{"formula": "K3B6O10Br", "sg": "R3m", "xc": "SCAN", "volume [Å³/atom]": 13.0, "measured": "volume = 13.08 Å³/atom (293 K, diffraction)"}
{"formula": "monoclinic Nb2O6Sn", "sg": "C2/c, #15", "xc": "revPBE", "volume [Å³/atom]": 13.8, "measured": "volume = 12.87 Å³/atom (diffraction)"}